WZn2MgO6 in R3 by PBEsol => stiffness matrix element C13 91.91 GPa, stiffness matrix element C33 235.9 GPa, stiffness matrix element C44 66.50 GPa, ν_VRH 0.293, longitudinal acoustic velocity (polycrystalline average) 6.057 km s⁻¹, polycrystalline transverse sound velocity 3.276 km s⁻¹
L12 Pd3Fe in Pm-3m by MS-PBEl => atomic volume 14.2 A^3/atom
BiInK2Cl6 in R3 by r²SCAN => hole effective mass (harmonic mean over directions) 0.484 m_0
Ba2As2O7 in Imma by PBEsol => atomic volume 13.1 A^3/atom
MnAsSe4 in P-1 by r2SCAN+SOC => magnetic moment 0.40 μB per atom
ordered Hf0.5Zr0.5O2 in Pmn21 by r2SCAN+D3(BJ) (remark: doubtful: it includes the strain energy of another functional's geometry) => ΔEf -3.73 eV atom⁻¹
Pt6MgSi in P4/mmm by HSE06 => lowest optical phonon frequency at Γ (imaginary shown as negative) -45.75 cm^-1
Ba2N2Br in C2/c, -0.8% uniaxial strain along [100] by r²SCAN => lowest optical phonon frequency at Γ (imaginary shown as negative) 58.86 cm^-1
AgBaOH in P4/nmm by LDA => average DOS within approximately ±0.2 eV of the Fermi level 0.118 states/eV per atom
Al2GaPAs2 in P3m1, +1.2% biaxial strain in the (0001) plane by r²SCAN => atomic volume 22.4 A^3/atom
CuIrZn4 in I4/mmm by PET-OMat-S (machine-learned potential) => atomic volume 17.0 A^3/atom
CdMgK2P2 in P-4m2 by PBEsol => effective mass of electrons 0.15 m_0
ordered Mg0.75Hg0.25S in P-43m by GAM => bulk modulus K 52 GPa
AgZnScY in P4mm by HSE06 => average DOS within approximately ±0.2 eV of the Fermi level 0.554 states/eV per atom, average band velocity magnitude at EF 4.211 10⁵ m/s
BiBaK in F-43m, on the lattice of KBaSb by N12-SX => theoretical band-gap energy 1.32 eV
Al2CaC2 in P-3m1 by PBEsol => bulk modulus K 131 GPa
TiWC2 in R-3m by r2SCAN+SOC => average DOS within approximately ±0.2 eV of the Fermi level 0.297 states/eV per atom, average band velocity magnitude at EF 6.167 10⁵ m/s
Pb2Zn3CdO6 in C2 by HSE06 => lowest optical phonon frequency at Γ (imaginary shown as negative) -183.1 cm^-1
Sn3Ge3Se2Te4 in Cm, at 6 GPa by r2SCAN+rVV10 (remark: without LO-TO splitting) => ω_max(Γ) 183 cm^-1
Ta2Se in P4/nmm by r2SCAN+D3(BJ) => unit-cell edge length a 3.363 Å, cell length c 9.926 Å, ρ_calc 13.04 g/cc, average distance from each atom to its closest neighbor 2.716 Å, Ta–neighbour distance averaged over the 13 closest atoms 2.988 Å; vs experimental value: a = 3.375, c = 9.832 Å
NbTiC2 in P-6m2 by PBEsol => ΔEf -0.56 eV atom⁻¹
TaScMg2O6 in R3 by r2SCAN+rVV10 => hole effective mass (harmonic mean over directions) 2.145 m_0
Cd5HgS2Te4 in P3m1 by Stillinger-Weber (force field) => Hill shear modulus 22.62 GPa, VRH Young's modulus 58.54 GPa, stiffness matrix element C11 77.86 GPa, stiffness matrix element C12 32.58 GPa, stiffness matrix element C13 29.98 GPa, stiffness matrix element C33 85.50 GPa
TlNa2PS4 in I-42m by PBEsol => stiffness matrix element C33 34.27 GPa, stiffness matrix element C44 4.95 GPa, ν_VRH 0.369, longitudinal acoustic velocity (polycrystalline average) 3.233 km s⁻¹, polycrystalline transverse sound velocity 1.471 km s⁻¹, Debye temperature from elastic constants 170.7 K